Sc₂CH₂ (space group No. 164) was studied in r²SCAN+D3(BJ) (remark: without LO-TO splitting), where its highest optical phonon frequency at Γ equals 1197 cm-1. Sc₂InGaO₆ (space group No. 164) (-1% axial strain in the [0001] direction) was studied in HSE06 (remark: without LO-TO splitting), where its highest optical phonon frequency at Γ equals 667 cm-1. strontium tungsten oxide (space group No. 166) was studied in PBEsol+U (remark: without LO-TO splitting), where its highest optical phonon frequency at Γ equals 814 cm-1. Experiment gives SrWO4 (I41/a) a highest zone-centre phonon of 921 cm⁻¹ (room-temperature Raman scattering). Within BEEF-vdW, AgGa₂AsSe₂ (space group No. 119) (remark: without LO-TO splitting) is found to have a highest optical phonon frequency at Γ of 257 cm-1. ScGa₄N₅ (space group No. 87) was studied in r²SCAN+D3(BJ)-ATM (remark: without LO-TO splitting), where its highest optical phonon frequency at Γ equals 664 cm-1. V₂In (space group No. 139) ((001) in-plane biaxial strain of -3%) was studied in PET-MAD-S 1.6 (machine-learned potential) (remark: without LO-TO splitting), where its highest optical phonon frequency at Γ equals 356 cm-1. Within PET-OMAD-S+D3(BJ) (machine-learned potential), Sc₂InAl₃N₆ (space group No. 164) (remark: without LO-TO splitting) is found to have a highest optical phonon frequency at Γ of 744 cm-1. Within PBEsol, GaAl₄N₅ (space group No. 44) (remark: without LO-TO splitting) is found to have a highest optical phonon frequency at Γ of 776 cm-1. Within r²SCAN, Zr₂N₂O (space group No. 139) (remark: without LO-TO splitting) is found to have a highest optical phonon frequency at Γ of 760 cm-1. Within r²SCAN+D4, triberyllium diphosphide (space group No. 194) (remark: without LO-TO splitting) is found to have a highest optical phonon frequency at Γ of 738 cm-1. VPd (space group No. 51) (+1.5% axial strain in the [100] direction) was studied in MACE-MPA-0 (machine-learned potential) (remark: without LO-TO splitting), where its highest optical phonon frequency at Γ equals 186 cm-1. Mg₂NiZn₃ (space group No. 166) was studied in PBEsol (remark: without LO-TO splitting), where its highest optical phonon frequency at Γ equals 304 cm-1. Within PET-OMAD-S (machine-learned potential), RhCu4Al5 (space group P4/m) (remark: doubtful: it relaxed to a cell whose proportions differ from the given one's by over 8%; without LO-TO splitting) is found to have a highest optical phonon frequency at Γ of 360 cm-1. Within r²SCAN, Ag₂HgSiSe₄ (space group No. 121) (under +4.5% shear between [110] and [001]) (remark: without LO-TO splitting) is found to have a highest optical phonon frequency at Γ of 405 cm-1. Within PET-MAD-S 1.6 (machine-learned potential), Al₃B₂As₄Sb (space group No. 160) (remark: without LO-TO splitting) is found to have a highest optical phonon frequency at Γ of 655 cm-1. Within r²SCAN, GaAl₆P₇ (space group No. 119) (remark: without LO-TO splitting) is found to have a highest optical phonon frequency at Γ of 493 cm-1. Cs₂GeCl₂Br₂ (space group No. 139) was studied in SevenNet-0 (machine-learned potential) (remark: without LO-TO splitting), where its highest optical phonon frequency at Γ equals 129 cm-1. Within r²SCAN, MgCdZnS₃ (space group No. 1) (remark: without LO-TO splitting) is found to have a highest optical phonon frequency at Γ of 354 cm-1. Within SG4, Ti₂Rh (space group No. 139) (-3.6% (001) biaxial strain, out-of-plane dimension fixed) (remark: without LO-TO splitting) is found to have a highest optical phonon frequency at Γ of 376 cm-1. Within PBEsol, LiHgBiF6 (space group P3) (+1% uniaxial strain along [0001], other dimensions held) (remark: without LO-TO splitting) is found to have a highest optical phonon frequency at Γ of 403 cm-1. Zr₆WPt (space group No. 139) (under an applied pressure of 1.5 GPa) was studied in PBEsol (remark: without LO-TO splitting), where its highest optical phonon frequency at Γ equals 204 cm-1. Within PBEsol, Ca₄Fe (space group No. 221) (at the lattice parameters of Ca₄Pt) (remark: without LO-TO splitting) is found to have a highest optical phonon frequency at Γ of 207 cm-1. Within PBEsol, Ba₂CoIn (space group No. 160) (remark: without LO-TO splitting) is found to have a highest optical phonon frequency at Γ of 184 cm-1. Co₂PbGe₂ (space group No. 164) was studied in HSE06 (remark: without LO-TO splitting), where its highest optical phonon frequency at Γ equals 337 cm-1.